Simulation summary

Crystal  Space group  Case  Theory  Remark  Result  measured
orthorhombic ZnN2O2F4  Pmmn  -  r²SCAN+rVV10  -  net moment 0.00 μB per atom  -
orthorhombic KTlS  Pnma  (101) facet  GGA-PBEsol  -  ionization potential 3.40 eV  -
CdZn3Te4  I-42m  -  an optimally tuned hybrid (PBE-based, with a spin-orbit correction)  -  calculated excess of the least direct gap over the band gap, by the optimally tuned hybrid 0.00 eV  -
rhombohedral AgTe3  R-3m  (02-21) facet  r²SCAN+rVV10  -  surface energy 0.31 J/m²  -
chalcopyrite BeSnAs2  I-42d  -  r2SCAN meta-GGA  -  lattice thermal conductivity along a at 300 K by the Boltzmann equation in r2SCAN 26.68 W/(m K); lattice thermal conductivity along b at 300 K by the Boltzmann equation in r2SCAN 26.68 W/(m K); lattice thermal conductivity along c at 300 K by the Boltzmann equation in r2SCAN 24.04 W/(m K); free path beyond which half of the heat is carried at 300 K by the Boltzmann equation in r2SCAN 235.9 nm; mean lattice thermal conductivity with one isotope of each element at 300 K by the Boltzmann equation in r2SCAN 27.61 W/(m K); share of the heat-carrying phonons' scattering that is by four-phonon collisions at 300 K by the Boltzmann equation in r2SCAN 7.6 %  -
orthorhombic KAgThS3  Cmcm  -  r²SCAN+rVV10  -  energy of formation -1.62 eV per atom  -
monoclinic Mo2SiO8  C2  -  vdW-DF3-opt2  -  volume 13.3 Å³ per atom  -
tetragonal Mg2InGa4  I4/mmm  (301) facet  r2SCAN meta-GGA  -  surface energy 0.73 J/m²  -
rhombohedral Rb7Na3Er4(IO3)F21  R3  -  r²SCAN+rVV10  4f levels left out  calculated band gap 5.36 eV  -
Gd2CuTiO6  P21/m  -  r2SCAN meta-GGA  -  calculated band gap 1.34 eV  -
triclinic Hg3Re8Se16  P-1  (001) facet  r²SCAN+rVV10  -  surface energy 0.18 J/m²  -
NaFeO2  Pna21  -  r²SCAN+U  -  largest atomic moment 3.70 μB; magnetisation 0.00 T; lead of parallel spins over the best other order -282 meV per magnetic atom  ordered moment 4.2 μB (β, for Fe, 290 K); NaFeO2 (R-3m): saturation moment per atom 1.25 μB (in a saturating field, pulsed-field magnetization to 25 T)
rhombohedral W2B3  R-3m  (10-14) facet  r²SCAN+rVV10  -  surface energy 3.47 J/m²  -
CaWON2  P21  -  r2SCAN meta-GGA  -  net moment 0.00 μB per atom  -
orthorhombic Zn4In2As3I5  Pmm2  -  r²SCAN+rVV10  -  shear modulus 16 GPa; Young's modulus 41 GPa  -
monoclinic CuAuGa2Te4  Pc  temperature: 300  r2SCAN meta-GGA  -  lattice thermal conductivity along c at 300 K by the Boltzmann equation in r2SCAN 1.33 W/(m K)  -